compound, space group, functional, V/N [Å^3/atom], observed
CaZnGe2N4, I-4, r2SCAN meta-GGA, 12.4, -
La5ScMg6, Cmmm, r2SCAN meta-GGA, 30.1, -
SrHgGeS4, Ama2, r2SCAN+rVV10, 24.4, -
KNaPo₅, "Cm, monoclinic", r2SCAN+rVV10, 38.2, -
Ag₂InAl₂, "P4/mbm, tetragonal", r2SCAN meta-GGA, 18.9, -
C₂₈H₂₉NO₅, "P1, triclinic", r2SCAN+rVV10, 8.8, -
Pb₄HgCl₈, "C2/m, monoclinic", r2SCAN+rVV10, 31.3, -
Rb₂Ce₂USe₆, "C2/m, monoclinic", r2SCAN+rVV10, 35.0, -
Hf₃NbAl₈, "R3m, rhombohedral", r2SCAN meta-GGA, 16.8, -
V₄Fe₂N, "Fd-3m, cubic", r2SCAN meta-GGA, 11.5, -
Y₂ScHfAs₄, "P2/m, monoclinic", r2SCAN meta-GGA, 22.1, -
CePt₄Ge₁₂, "Im-3, cubic", r2SCAN meta-GGA, 19.0, -
CsCuBr3, C2221, r2SCAN+rVV10, 29.8, volume = 30.98 Å³/atom (diffraction)
Y₄Ni₃Au, "Pmm2, orthorhombic", r2SCAN meta-GGA, 21.0, -
Ti5Mn2Ga, I4/mmm, r2SCAN meta-GGA, 15.0, -
CaPd₇Te₂, "I4/mmm, tetragonal", r2SCAN meta-GGA, 18.8, -
BaRhIrZn, R3m, r2SCAN meta-GGA, 23.4, -
Ti₂ZnC, "R-3m, rhombohedral", r2SCAN meta-GGA, 13.5, -
SrIn2Se2S2, Cccm, r2SCAN+rVV10, 27.3, -
Mg₃Ga₄Al, "Pmma, orthorhombic", r2SCAN meta-GGA, 18.1, -
Ag₃Zn₅, "Cmmm, orthorhombic", r2SCAN meta-GGA, 15.2, -
K₂CaPbF₆, "P2₁/c, monoclinic", r2SCAN meta-GGA, 18.0, -
rubidium dibromoiodate, "P6₃/mmc, hexagonal", r2SCAN+rVV10, 52.3, -
BaPd₄Ge, "C2/m, monoclinic", r2SCAN meta-GGA, 19.9, -
Ba₂AuSnSe₅, "Cmc2₁, orthorhombic", r2SCAN+rVV10, 28.4, -
CrNpOS2, C2/m, r2SCAN meta-GGA, 16.6, -
Tl₃PuF₇, "Cm, monoclinic", r2SCAN meta-GGA, 20.2, -
Hf₂Zn₂Ga, "Cmmm, orthorhombic", r2SCAN meta-GGA, 17.0, -
C₁₄H₁₉NO₄, "P-1, triclinic", r2SCAN+rVV10, 8.3, -
CaMgMnF₆, "P-31c, trigonal", r2SCAN+U, 12.8, -
TiIn, "P4/mmm, tetragonal", r2SCAN meta-GGA, 19.4, -
Y₅AsTe₄, "I4/mmm, tetragonal", r2SCAN+rVV10, 28.1, -